{"compound": "BaInGeH", "space_group": "P3m1", "method": "HISS", "atomic volume [Å³/atom]": 24}
{"compound": "post-perovskite calcium stannate", "method": "r²SCAN", "atomic volume [Å³/atom]": 12, "lab value": "CaSnO3 (Pm-3m): volume = 10.97 Å³/atom (diffraction)"}
{"compound": "zinc aluminum bismuth oxide Zn2AlBiO6", "space_group": "R3", "method": "r²SCAN", "atomic volume [Å³/atom]": 11}
{"compound": "Cs2MnCl4Br2", "space_group": "I4/mmm", "method": "PBEsol+U", "atomic volume [Å³/atom]": 30}
{"compound": "rubidium indium bromide Rb2InBr5", "space_group": "P4/mmm", "method": "optB88-vdW", "atomic volume [Å³/atom]": 39}
{"compound": "strontium metavanadate", "space_group": "C2/m", "method": "PET-MAD-S 1.6 (machine-learned potential)", "atomic volume [Å³/atom]": 13, "lab value": "SrV2O6 (Pnma): volume = 12.49 Å³/atom (diffraction)"}
{"compound": "VRuPtAu", "space_group": "Pmmm", "system": "-3% biaxial strain in the (100) plane", "method": "PBEsol", "atomic volume [Å³/atom]": 14}
{"compound": "aluminum bismuth oxide AlBiO4", "space_group": "P3_121", "method": "r2SCAN+D4", "atomic volume [Å³/atom]": 15}
{"compound": "Au3Ag intermetallic", "space_group": "Fmmm", "method": "HSE06", "atomic volume [Å³/atom]": 18}
{"compound": "NaPS3", "space_group": "Immm", "method": "r²SCAN", "atomic volume [Å³/atom]": 25}
{"compound": "Hf2TiSiC4", "space_group": "P3m1", "method": "r²SCAN", "atomic volume [Å³/atom]": 14}
{"compound": "strontium platinum silver nitride Sr2PtAgN", "space_group": "P4/mmm", "method": "HSE03", "atomic volume [Å³/atom]": 23}
{"compound": "scandium hafnium nitride Sc2HfN2", "space_group": "R-3m", "method": "LDA", "atomic volume [Å³/atom]": 14}
{"compound": "ZrHfGe2O8", "space_group": "Immm", "system": "at 5 GPa", "method": "r2SCAN+SOC", "atomic volume [Å³/atom]": 11}
{"compound": "CsN3", "space_group": "R-3m", "method": "PET-OMat-S (machine-learned potential)", "atomic volume [Å³/atom]": 29}
{"compound": "CaPbSe2", "space_group": "P4/mmm", "method": "PET-OMat-S (machine-learned potential)", "atomic volume [Å³/atom]": 28}